Calculations on In5As3Se3 in Pmm2 with r2SCAN yield a total magnetic moment per atom of 0.00 μB per atom.
Calculations on a (0001)-oriented trigonal Ti3NbIn2N2 surface in P3m1, #156 with r2SCAN (remark: on the Ti side of (0001), with the saddle 0.46 eV below the gas) yield a r²SCAN barrier height E_b for dissociative chemisorption of gaseous NH3 of 0.00 eV.
With HSE06, we obtain for rhombohedral Li2Co3NbO8 in R-3m, #166 a calculated direct band gap of 3.65 eV.
Calculations on a (001)-oriented Pt2Mo-type MoNi2 surface in Immm, #71 (treated as non-magnetic) with r2SCAN yield a work function of 5.16 eV.
With r2SCAN+rVV10, we obtain for a (010)-oriented orthorhombic La3Bi2Te surface in Immm, #71 a surface formation energy of 0.64 J m⁻².
With r2SCAN, we obtain for a (103)-oriented tetragonal VCu2 surface in I4/mmm, #139 a work function of 4.48 eV.
Calculations on cubic MnPt7 in Fm-3m, #225 with r2SCAN+rVV10 yield a cell volume per atom of 15.0 Å^3/atom.
With r2SCANh, we obtain for triclinic Cd8Sn4Ge4SbP15 in P1, #1 a calculated band gap in the presence of spin-orbit coupling of 1.35 eV, a mass density of 4.81 g cm⁻³ and a formation energy with respect to competing phases of 17 meV atom⁻¹.
With r2SCAN, we obtain for a (11-2)-oriented monoclinic Tb2Pd5Ge2 surface in C2/m, #12 a surface formation energy of 1.23 J m⁻².
With r2SCAN+rVV10, we obtain for tetragonal GaGe2Bi in I-42d, #122 a formation enthalpy of 0.11 eV/atom.
With r2SCAN+rVV10, we obtain for Sc5Ga2Sb in I4/mcm a mass density of 4.74 g cm⁻³, a formation energy with respect to competing phases of 9 meV atom⁻¹, an atomisation energy per atom of 4.48 eV/atom and a D(E_F) of 0.82 per eV per atom.
With r2SCAN+rVV10, we obtain for triclinic BiCoO(AsO4) in P-1, #2 a formation enthalpy of -1.41 eV/atom.
With r2SCAN, we obtain for cubic Y3Ni6Ge2 in Im-3m, #229 a calculated energy band gap of 0.00 eV.
Calculations on tetragonal Na4NpSe5 in I4/m, #87 with r2SCAN (remark: the magnetic order is undecided) yield a total magnetic moment per atom of 0.00 μB per atom.
With the study of doping limits (r2SCAN, against HSE06's band edges), we obtain for tetragonal CuCd2GaTe4 in I-4, #82 a p-type doping limit above the VBM of 0.12 eV, an n-type doping limit below the CBM of 0.33 eV and a doping limit (lesser of n-type and p-type) of 0.12 eV.
Calculations on PdAuO2 in C2/m with r2SCAN yield a total magnetic moment per atom of 0.00 μB per atom.
Calculations on orthorhombic YZr2Sn in Cmcm, #63 with r2SCAN yield a cell volume per atom of 24.3 Å^3/atom.
Calculations on tetragonal Mg16FeCo15Ge16 in I-42m, #121 with r2SCAN yield a mass density of 5.65 g cm⁻³, a formation energy with respect to competing phases of 19 meV atom⁻¹, an atomisation energy per atom of 3.64 eV/atom and a D(E_F) of 0.42 per eV per atom.
Calculations on monoclinic Sr3Ga2O6 in P21, #4 with HSE06+D3 yield a calculated direct band gap of 4.43 eV, a calculated band gap in the presence of spin-orbit coupling of 4.38 eV, a mass density of 4.37 g cm⁻³ and a formation energy with respect to competing phases of 98 meV atom⁻¹.
Calculations on a (010)-oriented orthorhombic Ti2ZnN surface in Cmcm, #63 with RPBE (remark: on (010), nearest to Ti and Zn) yield a RPBE energy barrier for dissociative chemisorption of H2(g) of 0.40 eV and an E_TS for H2 dissociation in RPBE of 0.40 eV.
Calculations on a (110)-oriented monoclinic lithium metavanadate surface with r2SCAN+rVV10 (remark: about 0.8 eV less on a face of like energy) yield an electron affinity χ from a semilocal functional of 5.55 eV and an ionization potential (semilocal DFT) of 8.97 eV.
Calculations on Ag8InGa7O16 in R-3m with HSE06 yield a calculated energy band gap of 1.90 eV.
Calculations on F(i) in tetragonal YSi3 in I4/mmm, #139 with r2SCAN yield a volume change on inserting one F atom of 14.7 Å^3 and a ΔM_tot of the cell on adding one F atom of 0.00 μ_B.
With r2SCAN, we obtain for Gd24InGa7O48 in Cm (remark: the magnetic order is undecided) a maximum local moment m_max of 6.86 μ_B, a net magnetization of 0.00 T and an energetic preference for ferromagnetism over the lowest-lying alternative ordering of -3 meV per magnetic atom.
With r2SCAN, we obtain for the (100) surface of ZrPt in Pm-3m a work function of 4.55 eV.
With r2SCAN, we obtain for tetragonal Mg2ZrTl in P4/mmm, #123 a shear modulus of 46 GPa and a Young's modulus of 113 GPa.
With r2SCAN, against HSE06's band edges, we obtain for Fe(i) in tetragonal InAlP2 in P-4m2, #115 a donor transition level below the conduction band minimum of 0.57 eV, an acceptor energy level E_A measured from the top of the valence band of 2.11 eV and a deepest defect energy level (above the VBM or below the CBM, whichever is closer) of 0.57 eV.
Calculations on orthorhombic W2NiB2 in Immm, #71 with r2SCAN yield a cell volume per atom of 10.2 Å^3/atom.
With r2SCAN+rVV10, we obtain for the (001) surface of Y2BiO2 in I4/mmm a surface formation energy of 1.18 J m⁻².
Calculations on interstitial H in GeI2 in R-3m with r2SCAN+rVV10, against HSE06's band edges yield a deepest defect energy level (above the VBM or below the CBM, whichever is closer) of 1.10 eV, a donor transition level below the conduction band minimum of 1.49 eV, an acceptor energy level E_A measured from the top of the valence band of 1.10 eV and an E_f(H_i⁺, E_F = E_VBM) of 0.83 eV.
With r2SCAN, we obtain for orthorhombic Fe3Ni in Cmmm, #65 a maximum local moment m_max of 2.86 μ_B, a net magnetization of 2.24 T, a magnitude of the spin polarization at the Fermi level of 63 % and an energetic preference for ferromagnetism over the lowest-lying alternative ordering of 42 meV per magnetic atom.
As measured, YRuO3 (Pnma) has a band gap of 0.07 eV (temperature dependence of resistivity). Calculations on perovskite YRuO3 with HSE06 yield a calculated energy band gap of 1.78 eV.